How well do first-principles methods describe ScAu2 (I4/mmm)?

Lattice constant c
- calculated, vdW-DF3-opt2: 8.744 Å
- calculated, HSE06: 8.733 Å
- calculated, revTPSS: 8.74 Å
- calculated, PBE0: 8.847 Å
- calculated, r2SCANh: 8.79 Å
- calculated, r2SCAN+D3: 8.72 Å
- calculated, LDA: 8.598 Å
- calculated, MS2: 8.718 Å
- calculated, PBEsol: 8.691 Å
- calculated, r²SCAN: 8.757 Å
- calculated, vdW-DF2: 9.074 Å
- calculated, LAK: 8.961 Å
- calculated, PBE: 8.819 Å
- calculated, RPBE: 8.904 Å
- expt.: 8.725 Å (MoSi2 type)

Melting point
- calculated, PBEsol: 1717 K
- expt.: 1865 K (polycrystal, high-temperature DTA)

Formation energy
- calculated, optB86b-vdW: -0.865 eV/atom
- calculated, PBE: -0.831 eV/atom
- calculated, HSE06+D3: -0.896 eV/atom
- calculated, PET-OMat-S (machine-learned potential): -0.836 eV/atom
- calculated, PBEsol: -0.85 eV/atom
- calculated, revPBE: -0.813 eV/atom
- calculated, HSE06: -0.853 eV/atom
- calculated, optB88-vdW: -0.884 eV/atom
- calculated, LDA: -0.888 eV/atom
- calculated, r2SCAN+D3: -0.887 eV/atom
- calculated, PBE0: -0.853 eV/atom
- calculated, r²SCAN: -0.874 eV/atom
- calculated, r2SCAN+rVV10: -0.869 eV/atom
- calculated, HSEsol: -0.88 eV/atom
- expt.: -250.2 kJ/mol, or -0.8644 eV/atom (formation enthalpy, high-temperature direct synthesis calorimetry)